crystal, space group, system, functional, remark, volume [Å³ per atom], measured
KLiSeO4, No. 119, -, MACE-MPA-0 (machine-learned potential), -, 24, -
Si3Se4, No. 12, -, r²SCAN, -, 21, -
Mn3Ir2PdNi6, Pmm2, -, PBEsol, -, 12, -
LaNiO6Br, No. 149, -, mBEEF, not the ground state, 13, -
tetragonal indium monotelluride, -, -, LDA, -, 29, InTe (Fm-3m): volume 29.22 Å³/atom (diffraction)
SrCuNiP2, No. 22, "chemically ordered, I-4m2", PET-OMat-S (machine-learned potential), -, 16, -
HfFeRhIn, No. 216, -, MACE-MPA-0 (machine-learned potential), -, 16, -
SrAg2Te2, No. 139, -, r²SCAN, -, 28, -
Ba2PdS, No. 166, -, r²SCAN, -, 34, -
CoPtCu6, No. 187, -, r²SCAN+rVV10, -, 12, -
Ta5Ti3, No. 123, -, PBEsol, -, 17, -
MgPd5Cd2, No. 139, -, HSE06, -, 16, -
Zr4N3, No. 65, -, PET-MAD-S 1.6 (machine-learned potential), -, 14, -
SC16 GaAs, Pa-3, -, HISS, -, 21, GaAs (F-43m): volume 22.59 Å³/atom (diffraction)
HfTi3V8N4, No. 107, -, r²SCAN, -, 12, -
Li2InBS4, Fmm2, -, PBEsol, -, 18, -